Simulation summary

Compound	Space group	System	Functional	Result	experiment
Ni3Fe	R-3m	+3% biaxial strain in the (0001) plane, other dimensions held	GGA-PBEsol	density of states within about 0.2 eV of the Fermi level 1.273 states/eV per atom; mean Fermi velocity 2.555 10⁵ m/s; spin polarisation near the Fermi level -71.85 %; largest spin moment on one atom 2.572 μB; energy relative to the unstrained cell 26.60 meV/atom; mean in-plane stress, positive in tension 12.69 GPa	unstrained Ni3Fe (Pm-3m): ordered moment = 2.75 μB (for Fe, neutron diffraction)
BiLaO6Ti2	R32	-	r²SCAN	density of states within about 0.2 eV of the Fermi level 0.401 states/eV per atom	-
hcp copper	-	-	RPBE	density of states within about 0.2 eV of the Fermi level 0.340 states/eV per atom; mean Fermi velocity 9.345 10⁵ m/s	-
B1 aluminum arsenide	-	-	GGA-PBEsol	density of states within about 0.2 eV of the Fermi level 0.394 states/eV per atom; mean Fermi velocity 7.507 10⁵ m/s	-
MoNb	Pm-3m	-	GGA-PBEsol	density of states within about 0.2 eV of the Fermi level 0.561 states/eV per atom; mean Fermi velocity 8.687 10⁵ m/s; shear modulus (Hill average) 87.97 GPa; Young's modulus (Hill average) 234.4 GPa; energy relative to the R-3m structure -397.8 meV/atom; Poisson's ratio (Hill average) 0.332	-
rutile-type ruthenium(IV) oxide	-	uniaxial [001] strain of +1%	PW91	density of states within about 0.2 eV of the Fermi level 0.573 states/eV per atom; energy relative to the unstrained cell 1.261 meV/atom; uniaxial stress, positive in tension 3.983 GPa	-
NaCl-type mercury sulfide	-	-	LDA (VWN)	density of states within about 0.2 eV of the Fermi level 0.469 states/eV per atom; mean Fermi velocity 5.907 10⁵ m/s	-
BiN2Th2	I4/mmm	under 4 GPa	SCAN	density of states within about 0.2 eV of the Fermi level 0.181 states/eV per atom	-